Formula & Space group & System & Functional & Remark & Result & measured \\
\hline
R8 Ge & R-3 & (10-10) surface, 3.6 Å film, hydrogen-capped & RPBE & - & ionization potential 5.28 eV & - \\
alpha-GaF₃ & - & - & DFT (PBE) & - & calculated band gap 4.78 eV & band gap = 9.8 eV \\
Pt & Fm-3m & - & rSCAN & - & density of states within about 0.4 eV of the Fermi level 1.406 states/eV per atom & - \\
orthorhombic Zr₂SiGe & Pmn2₁, #31 & (100)-oriented surface, 7.6 Å film & DFT (PBEsol) & - & density of states within about 0.2 eV of the Fermi level 0.495 states/eV per atom & - \\
tetragonal Fe₂Co₃Ni₃ & P4mm, #99 & Zn_Ni (next to 4 Co, 4 Fe and 4 Ni), 16.7% Zn & DFT (PBEsol) & - & lattice constant a 3.529 Å; lattice constant c 6.884 Å; mean distance from the doped site to its 12 nearest neighbours 2.493 Å; change in volume per atom 1.342 % & - \\
triclinic Y₂TaNbO₈ & P1̄, #2 & - & DFT (PBE) & - & formation energy -3.19 eV/atom & - \\
monoclinic CdHg₂ZnS₄ & Cm, #8 & (010)-oriented surface, 4.1 Å film & PBE+D4 & - & electron affinity 4.15 eV & - \\
triclinic GeSi₉ & P1, #1 & neutral V_Si (site 3 of 9), 30-atom cell & DFT (PBEsol) & - & mean outward shift of the defect site's first shell of neighbours -0.346 Å; largest shift of a host atom 0.458 Å & - \\
2H-MoS₂ & P6₃/mmc, #194 & neutral V_Mo, 24-atom cell & DFT (LDA) & doubtful: the moment doesn't fit the electron count, so bands are partly filled on this k-mesh & net spin moment of the cell 1.515 μB; largest spin moment on one atom 0.185 μB & - \\
tetragonal Ac₄O₄Br₃Cl & I4mm, #107 & - & DFT (r2SCAN) & - & volume 23.0 Å³/atom & - \\
hexagonal MoSeTe & P6̄m2, #187 & As_Se, under -0.75% of biaxial strain in the (0001) plane, 12.5% As & rev-vdW-DF2 & - & calculated widest gap near the Fermi level 0.363 eV; calculated gap between filled and empty levels 0.000 eV & - \\
monoclinic SnSiO₄ & P2, #3 & - & MACE-MPA-0 (machine-learned potential) & - & formation energy -2.21 eV/atom & - \\
cubic Cu₄OSe & P4̄3m, #215 & (110)-oriented surface, 9.9 Å film & hybrid DFT (HSE06) & - & ionization potential 5.87 eV & - \\
triclinic Sn₄S₇Se & P1, #1 & Te_S (site 4 of 7), 1 in 14 & PBE+D3(BJ) & - & substitution energy 0.89 eV & - \\
hexagonal HfWN₂ & P6̄m2, #187 & - & DFT (PBE) & - & volume 12.7 Å³/atom & - \\
orthorhombic HfPtSi & Pnma, #62 & - & DFT (PBEsol) & - & lattice constant a 6.523 Å; lattice constant b 3.871 Å; lattice constant c 7.499 Å & a = 6.544, b = 3.88, c = 7.5 Å (X-ray diffraction, on the paper's own axes) \\
In2Al2AsSb3 & R3m & Pb substituting for In (site 1 of 2), 1 in 8 & vdW-DF-C09 & doubtful: it includes the strain energy of another functional's geometry & substitution energy 1.06 eV & - \\
polar orthorhombic ZrO₂ & - & - & DFT (PBE) & - & volume 11.6 Å³/atom & volume = 11.28 Å³/atom (diffraction) \\
Heusler MnNi₂Sb & - & (110)-oriented surface, 8.4 Å film & DFT (PBEsol) & - & magnetic moment 1.02 μB/atom & - \\
rhombohedral In₅PAs₄ & R3m, #160 & - & DFT (PBEsol) & doubtful & shear modulus (Hill average) 25.97 GPa; Young's modulus (Hill average) 67.73 GPa; elastic constant C11 96.70 GPa; elastic constant C12 42.57 GPa; elastic constant C13 33.02 GPa; elastic constant C33 107.3 GPa & - \\
trigonal WMoB & P3m1, #156 & - & DFT (PBEsol) & - & lattice constant a 3.059 Å; lattice constant c 4.694 Å & - \\
Hf₃SeS₄Te & - & two-dimensional (2D) nanosheet & DFT (r2SCAN) & doubtful: it includes the strain energy of another functional's geometry & energy of mixing from Hf3Se5Te and Hf3S5Te as such sheets -0.779 meV/atom & - \\
monoclinic GeSiO₄ & P2₁, #4 & (100)-oriented surface, 4.3 Å film & SevenNet-l3i5+D3(BJ) (machine-learned potential) & - & surface energy 0.56 J/m2 & - \\
WGe & P213 & - & DFT (PBE) & - & formation energy 0.12 eV/atom & - \\
trigonal Hg₂SSe & P3m1, #156 & - & SevenNet-l3i5 (machine-learned potential) & - & formation energy -0.17 eV/atom & - \\
trigonal Mo₄S₄SeTe₃ & P3m1, #156 & - & DFT (PBE) & - & calculated gap between filled and empty levels 0.000 eV & - \\
hexagonal Tl₃InGa₂C₃ & P6̄2m, #189 & (101̄0)-oriented surface, 16.0 Å film & DFT (PBEsol) & - & work function 3.79 eV & - \\
tetragonal FeNiO₂ & P4/mmm, #123 & - & revPBE & - & magnetic moment 0.98 μB/atom & - \\
orthorhombic NiGe & - & (100)-oriented surface, 8.0 Å film & DFT (PBEsol) & - & mean distance to the nearest neighbour 2.346 Å; distance between the film's outermost nuclei 7.177 Å; shortest distance between two atoms 2.309 Å & - \\
orthorhombic Cd₄ZnS₃Se₂ & Imm2, #44 & (100)-oriented surface, 4.1 Å film & HSE06+D3(BJ) & - & ionization potential 6.52 eV & - \\
tetragonal Ga₃P₂Bi & I4̄m2, #119 & neutral Gaᵢ, 30-atom cell, from the pure elements & DFT (PBE) & - & formation energy 1.48 eV & - \\
La2O3 & C2/m & N substituting for O (4-fold site), under -2.4% of biaxial strain in the (10-10) plane, 1 in 24 & DFT (LDA) & - & net spin moment of the cell 1 μB; largest spin moment on one atom 0.561 μB & - \\